{"formula": "Cr₄Lu₂Si₃P₂", "sg": "No. 72", "xc": "PBE", "length of lattice vector a [angstrom]": 7.579, "length of lattice vector b [angstrom]": 16.16, "c-axis lattice parameter [angstrom]": 5.062}
{"formula": "rutile GeO2", "sg": "P42/mnm", "case": "at 5 GPa", "xc": "PBEsol", "length of lattice vector a [angstrom]": 4.387, "c-axis lattice parameter [angstrom]": 2.877, "crystallographic density D_x [g/cm³]": 6.275, "avg. NN distance r_NN [angstrom]": 1.878, "observed": "GeO2 (P42/mnm) at ambient pressure: a = 4.396 Å (298 K, X-ray powder diffraction); GeO2 (α, tetragonal, P42/mnm) at ambient pressure: density 6.239 g/cm³ (293 K)"}
{"formula": "InGa2AlSb4", "sg": "Pmm2", "xc": "r2SCAN", "length of lattice vector a [angstrom]": 4.416, "length of lattice vector b [angstrom]": 4.420, "c-axis lattice parameter [angstrom]": 12.50, "crystallographic density D_x [g/cm³]": 5.228, "avg. NN distance r_NN [angstrom]": 2.689, "distance from indium to the closest atom in its first coordination shell [angstrom]": 2.801}
{"formula": "GaKO₂", "sg": "No. 227", "case": "under an applied pressure of 5 GPa", "xc": "r2SCAN", "length of lattice vector a [angstrom]": 8.197, "crystallographic density D_x [g/cm³]": 3.397, "avg. NN distance r_NN [angstrom]": 2.181, "mean distance between the potassium site and the 20 closest atoms [angstrom]": 3.459, "observed": "GaKO2 (Pbca) at ambient pressure: density 3.78 g/cm³"}
{"formula": "CsBiF6", "sg": "R-3", "xc": "PBE", "length of lattice vector a [angstrom]": 8.248, "c-axis lattice parameter [angstrom]": 8.469, "crystallographic density D_x [g/cm³]": 4.552, "avg. NN distance r_NN [angstrom]": 2.184, "distance from fluorine to the closest atom in its first coordination shell [angstrom]": 2.041, "longest F–X distance (X = first-shell neighbor) [angstrom]": 2.041, "observed": "a = 7.93, c = 8.274 Å (diffraction)"}
{"formula": "ZnO", "sg": "No. 136", "xc": "PBEsol", "length of lattice vector a [angstrom]": 5.528, "c-axis lattice parameter [angstrom]": 3.249, "crystallographic density D_x [g/cm³]": 5.446, "avg. NN distance r_NN [angstrom]": 1.942, "observed": "ZnO (wurtzite, P63mc): density 5.7 g/cm³ (300 K)"}
{"formula": "Ta₂N", "sg": "No. 164", "case": "-2.4% strain applied along the [0001] axis", "xc": "PBEsol", "length of lattice vector a [angstrom]": 3.110, "c-axis lattice parameter [angstrom]": 4.705, "crystallographic density D_x [g/cm³]": 15.83, "avg. NN distance r_NN [angstrom]": 2.152, "distance from tantalum to the closest atom in its first coordination shell [angstrom]": 2.152, "longest Ta–X distance (X = first-shell neighbor) [angstrom]": 2.152, "observed": "unstrained Ta2N (Mo2C type, pseudohexagonal, P-3m1): a = 3.048, c = 4.918 Å; unstrained Ta2N (hexagonal L'3, P63/mmc): density 15.86 g/cm³ (X-ray density)"}
{"formula": "In₂AuSb₂", "sg": "No. 164", "xc": "PBE", "remark": "doubtful: the cell's symmetry or starting geometry may have kept it from a lower structure", "length of lattice vector a [angstrom]": 3.412, "c-axis lattice parameter [angstrom]": 25.56}